Simulation summary

Calculations on NbNS (Pmmn) with hybrid DFT (HSE06) yield a theoretical band gap of 1.1 eV.
Calculations on La3Mg2Ag3Cd(001) (Amm2) with DFT (r2SCAN) yield a surface energy σ of 0.9 J/m2.
Calculations on TlAu(CN)4 (C2/m) (gap: HSE06, wavelength: 589, thickness: 500) with r2SCAN with independent particles and HSE06's gap, where absorption reaches 1 per μm (remark: by direct transitions alone, 0.21 eV above the indirect gap) yield a threshold energy hν for an absorption coefficient of 1 per micron of 5.27 eV.
With DFT (r2SCAN), we obtain for Pt3In4 (P4/mmm) a spectral width of the hyperbolic region of 0.00 eV, a C*_ab of 7, a L* colour parameter of 78, an a* of 2, a yellowness (b*) of 6 and a lowest principal plasma energy of 6.46 eV.
With PBEsol, from the optical spectrum, we obtain for MgRh4Ir4 (I4/mmm) (wavelength: 633, thickness: 10) a free-carrier plasma energy of 3.65 eV.
Calculations on MoTe4Br (P-1) with DFT (r2SCAN) yield a minimum vertical gap E_g,dir of the model's initial r²SCAN bands of 0.93 eV.
Calculations on Pb2PdMo2Se4 (P-3m1) with r2SCAN+rVV10, from the Fermi surface yield a directionally averaged Drude plasma energy of 3.79 eV.
Calculations on Zn(OH)2 (P-3m1) with rev-vdW-DF2 yield an atomic volume of 8 A^3/atom. Experimentally, Zn(OH)2 (P212121) has a volume of 10.65 Å³/atom (5 K, diffraction).
With DFT (r2SCAN), we obtain for Y3Ir3SiP2 (P-62m) a magnetic moment per atom of 0.0 μB per atom.
With DFT (r2SCAN), we obtain for NaN5 (Amm2) a formation energy per atom of 0.1 eV per atom.
With DFT (r2SCAN), we obtain for MoRe2Si (Fm-3m) an atomic volume of 14 A^3/atom.
With r2SCAN+rVV10, we obtain for Li2SnSe3 (Cc) a volumetric mass density of 4.05 g/cm^3, a ΔE vs. competing phases of -7 meV/atom and a cohesive energy of 3.42 eV per atom. In the lab, Li2SnSe3 (monoclinic) shows a density of 4.078 g/cm³ (single crystal, calculated from X-ray cell).
Calculations on MgPd2Sn (Fm-3m) with DFT (r2SCAN) yield a minimum over directions of the r2SCAN phonon-limited resistivity ρ at 300 K of 10.11 μΩ-cm, a ratio of the largest to the smallest principal resistivity calculated with r2SCAN of 1, a phonon contribution to the resistivity at 77 K (Ziman formula, r2SCAN meta-GGA) of 2.15 μΩ-cm, a temperature coefficient of resistivity (TCR) due to electron-phonon scattering at 300 K, calculated with r2SCAN of 0.34 % per K, an electron transport lifetime τ_tr at 300 K (Drude model, r2SCAN) of 8.5 fs and a plasma energy ħω_p (r2SCAN) of 7.56 eV.
With DFT (r2SCAN), we obtain for Pb2WO5 (C2/m) an atomic volume of 18 A^3/atom.
Calculations on Li3NiSi (R3m) with DFT (r2SCAN) yield a magnetic moment per atom of 0.0 μB per atom.
With DFT (r2SCAN), we obtain for beta-LiSn (I41/amd) a formation energy per atom of -0.3 eV per atom. When LiSn (ζ) is measured, the formation enthalpy is -70.2 kJ/mol, or -0.364 eV/atom.